hexagonal CuCo5 (P-62m, no. 189) was studied in r²SCAN (remark: without LO-TO splitting), where its ω_max(Γ) equals 287 cm^-1.

Si4C3Ge (P-43m) (at 1.5 GPa) was studied in r²SCAN (remark: without LO-TO splitting), where its ω_max(Γ) equals 671 cm^-1.

cubic HgO2 (Pa-3, no. 205) (at 15 GPa) was studied in r²SCAN (remark: without LO-TO splitting), where its ω_max(Γ) equals 880 cm^-1.

Within HSE06, wurtzite MgTe (P63mc) (-3% uniaxial strain along [11-20]) (remark: without LO-TO splitting) is found to have an ω_max(Γ) of 269 cm^-1.

Within PET-OMAD-S (machine-learned potential), Ca2Pt3Ag (R-3m) (remark: without LO-TO splitting) is found to have an ω_max(Γ) of 241 cm^-1.

Mg2PtAg (P4/mmm) was studied in WC (remark: without LO-TO splitting), where its ω_max(Γ) equals 304 cm^-1.

Within WC, Cs2TeCl4Br2 (I4/mmm) (remark: without LO-TO splitting) is found to have an ω_max(Γ) of 262 cm^-1.

Within r²SCAN, trigonal Sb2AlP2As (P-3m1, no. 164) (remark: without LO-TO splitting) is found to have an ω_max(Γ) of 251 cm^-1.

Within MACE-MPA-0 (machine-learned potential), trigonal Sc3C2 (P-3m1, no. 164) (at 15 GPa) (remark: doubtful: it relaxed to a cell whose proportions differ from the given one's by over 8%; without LO-TO splitting) is found to have an ω_max(Γ) of 577 cm^-1.

Within GGA-PBEsol, rhombohedral Pb2Si3C4Ge (R3m, no. 160) (at 6 GPa) (remark: without LO-TO splitting) is found to have an ω_max(Γ) of 861 cm^-1.

MgSn5 (P-62m) was studied in r²SCAN (remark: without LO-TO splitting), where its ω_max(Γ) equals 152 cm^-1.

trigonal Sr2CN2F2 (P-3m1, no. 164) (+0.5% uniaxial strain along [1-100]) was studied in GGA-PBEsol (remark: without LO-TO splitting), where its ω_max(Γ) equals 2099 cm^-1.

Within MACE-MPA-0 (machine-learned potential), tetragonal Rh5Ni (P4/mmm, no. 123) (+2% uniaxial strain along [001], other dimensions held) (remark: without LO-TO splitting) is found to have an ω_max(Γ) of 205 cm^-1.

hexagonal Zr6RuIn2 (P-62m, no. 189) was studied in HSE06 (remark: without LO-TO splitting), where its ω_max(Γ) equals 202 cm^-1.

trigonal HfSnTe4 (P3m1, no. 156) was studied in HSE06+D3(BJ) (remark: without LO-TO splitting), where its ω_max(Γ) equals 215 cm^-1.

hexagonal NiGaO3 (P6_3/mmc, no. 194) (-0.5% biaxial strain in the (11-20) plane) was studied in r²SCAN (remark: without LO-TO splitting), where its ω_max(Γ) equals 732 cm^-1.

Within r²SCAN, trigonal Ce2N2S (P-3m1, no. 164) (remark: without LO-TO splitting) is found to have an ω_max(Γ) of 481 cm^-1.

delafossite CuInO2 (R-3m, no. 166) (+2.4% shear strain between [11-20] and [1-100]) was studied in LDA (remark: without LO-TO splitting), where its ω_max(Γ) equals 676 cm^-1. As measured, unstrained CuInO2 (3-layer polytype, R-3m) has a highest zone-centre phonon of 678 cm⁻¹ (powder, Raman).

tetragonal HfTiGe2O8 (I-4, no. 82) was studied in GGA-PBEsol (remark: without LO-TO splitting), where its ω_max(Γ) equals 778 cm^-1.

Li2In2STe3 (C2) was studied in GGA-PBEsol (remark: without LO-TO splitting), where its ω_max(Γ) equals 375 cm^-1.

Within HISS, T′-La2CuO4 (I4/mmm, no. 139) (+3% biaxial strain in the (110) plane) (remark: without LO-TO splitting) is found to have an ω_max(Γ) of 501 cm^-1. In experiments on unstrained La2CuO4 (Cmce), the highest zone-centre phonon is 684 cm⁻¹ (10 K, infrared reflectance with Kramers-Kronig analysis).

Within N12, hcp Ru (P6_3/mmc, no. 194) (+3% uniaxial strain along [0001], other dimensions held) (remark: without LO-TO splitting) is found to have an ω_max(Γ) of 210 cm^-1.

Within r²SCAN, rhombohedral ordered ZnS0.2Te0.8 (R3m, no. 160) (remark: without LO-TO splitting) is found to have an ω_max(Γ) of 306 cm^-1.

Within r²SCAN, monoclinic Ba2Sc2O5 (C2/m, no. 12) (on the lattice of Ba2In2O5) (remark: without LO-TO splitting) is found to have an ω_max(Γ) of 597 cm^-1.

Within r²SCAN, rock-salt PbTe (Fm-3m) (+3.6% uniaxial strain along [111]) (remark: without LO-TO splitting) is found to have an ω_max(Γ) of 21 cm^-1. As measured, unstrained PbTe (rocksalt, Fm-3m) has a highest zone-centre phonon of 25.81 cm⁻¹ (single crystal, 100 K, inelastic neutron scattering).

SrCuO2 (Cmcm) (at 2.5 GPa) was studied in GGA-PBEsol (remark: without LO-TO splitting), where its ω_max(Γ) equals 585 cm^-1. In experiments on SrCuO2 (Cmcm) at ambient pressure, the highest zone-centre phonon is 580 cm⁻¹ (single crystal, polarized far-infrared reflectivity fit).

Within GFN1-xTB (tight binding), rhombohedral ordered In0.5Ga0.5As (R3m, no. 160) (remark: without LO-TO splitting) is found to have an ω_max(Γ) of 253 cm^-1.

Within GGA-PBEsol, HfZrN2O (I4mm) (at 6 GPa) (remark: without LO-TO splitting) is found to have an ω_max(Γ) of 823 cm^-1.

Within GFN1-xTB (tight binding), Ti6C (P-31m) (on the lattice of Ti6N) (remark: without LO-TO splitting) is found to have an ω_max(Γ) of 463 cm^-1.

tetragonal Ba3ZnN2O (P4/mmm, no. 123) was studied in SevenNet-0 (machine-learned potential) (remark: without LO-TO splitting), where its ω_max(Γ) equals 589 cm^-1.

rhombohedral KNaBa2Br6 (R3, no. 146) (-0.75% biaxial strain in the (0001) plane) was studied in r²SCAN (remark: without LO-TO splitting), where its ω_max(Γ) equals 138 cm^-1.

D022-MgAl3 (I4/mmm) was studied in HSE06 (remark: without LO-TO splitting), where its ω_max(Γ) equals 305 cm^-1.